DFT results

DFT-r2SCAN gives Ag₄SiSe₄ in P4̄3m a net magnetic moment of 0.00 μB/atom.
DFT-r2SCAN gives Cu₂Mn₄Se₅ in Cm a net magnetic moment of 0.00 μB/atom.
DFT-r2SCAN predicts that K6O(CO3)2 in R-3 has a net magnetic moment of 0.00 μB/atom.
rev-vdW-DF2 gives ZrTe₃ in P2₁/m a density of 6.76 g/cm³, an energy above competing phases of -28 meV/atom and a states at Fermi level of 0.31 per eV per atom. When it is measured, the density is 6970 kg/m³.
DFT-r2SCAN predicts that MoNiSi in Cmcm has a density of 8.33 g/cm³, an energy above competing phases of -61 meV/atom, a cohesive energy of 5.50 eV/atom and a states at Fermi level of 0.52 per eV per atom.
DFT-r2SCAN predicts that Li₂CoH₄ in I4/mmm has a volume of 7.1 Å³/atom.
DFT-r2SCAN gives CdAl₂SeS₃ in Pc an electronic permittivity by r2SCAN of 4.81.
DFT-r2SCAN gives CsPCl6 in R-3m a volume of 28.8 Å³/atom.
PBEsol+DMFT at 600 K gives Ba₂FeSbO₆ in Cmmm (double counting: following, kelvin: 600) a magnetic ions' share of the states at the poorer edge of the gap by DMFT, taken as 0 if there is no gap or a wide band sets it of 6 %.
r2SCAN+U predicts that Ba₂Fe₂O₅ in Pbam has a net magnetic moment of 0.00 μB/atom.
DFT-r2SCAN gives tetragonal Mg₂CoH₅ a density of 2.93 g/cm³, an energy above competing phases of -66 meV/atom and a cohesive energy of 2.78 eV/atom. As measured, it has a density of 2.82 g/cm³.
DFT-HSE06 gives TlNO₂ in P3₁21 a net magnetic moment of 0.00 μB/atom.
r2SCAN+U gives MgNiTc₂O₆ in R32 a net magnetic moment of 0.00 μB/atom.
DFT-r2SCAN gives KScS₂ in R3̄m a net magnetic moment of 0.00 μB/atom.
r2SCAN+U+rVV10 predicts that orthorhombic La₂CoO₄ has a calculated band gap of 2.31 eV.
r2SCAN0 gives fluorite-type RaF₂ a net magnetic moment of 0.00 μB/atom.
DFT-PBE predicts that YCoO₃ in Pnma has a bulk modulus of 197 GPa.
r2SCAN+U predicts that BeMo2O2(P2O7)2 in P-421c has a largest atomic moment of 0.41 μB, a magnetisation of 0.00 T and a lead of parallel spins over the best other order of -2 meV per magnetic atom.
DFT-r2SCAN predicts that HfTaCo in Fmmm has a density of 14.20 g/cm³, a cohesive energy of 6.52 eV/atom and a states at Fermi level of 0.78 per eV per atom.
DFT-r2SCAN gives Cs₂SiF₆ in P3̄m1 a volume of 17.4 Å³/atom. Experiment gives Cs2SiF6 (Fm-3m) a volume of 19.52 Å³/atom (diffraction).
DFT-HSE06 predicts that CdCN₂ in R3 has a calculated least direct gap of 2.96 eV.
DFT-r2SCAN gives RhIr₂B₃ in P6₃/mmc a net magnetic moment of 0.00 μB/atom.
r2SCAN+U gives Ca2Fe3O8 in P1 a formation energy of -1.98 eV/atom.
r2SCAN+rVV10 predicts that Cs6GaBi3 in P21/m has a formation energy of -0.56 eV/atom.
DFT-r2SCAN predicts that Li2PtIn in F-43m has a density of 8.49 g/cm³, an energy above competing phases of -48 meV/atom, a cohesive energy of 3.44 eV/atom and a states at Fermi level of 0.34 per eV per atom.
DFT-r2SCAN gives PdPtCuZn in P4/mmm a volume of 13.6 Å³/atom.
DFT-PBE gives BeP₂N₄ in P2₁/m a density of 3.14 g/cm³, an energy above competing phases of 147 meV/atom and a cohesive energy of 5.05 eV/atom.
DFT-PBE predicts that Ti3B8 in C2/m has a volume of 8.2 Å³/atom.
r2SCAN+rVV10 gives Mg₅SiAs₂ in I4̄m2 a formation energy of -0.52 eV/atom.
DFT-PBE predicts that InBr in Fm3̄m has a density of 4.29 g/cm³, an energy above competing phases of 14 meV/atom and a cohesive energy of 2.52 eV/atom. In the lab, InBr (orthorhombic, Cmcm) shows a density of 4.96 g/cm³.
DFT-r2SCAN gives YbRe₂ in P6₃/mmc a shear modulus of 61 GPa and a Young's modulus of 166 GPa.
DFT-r2SCAN predicts that FeRhO₃ in R3c has a net magnetic moment of 0.00 μB/atom.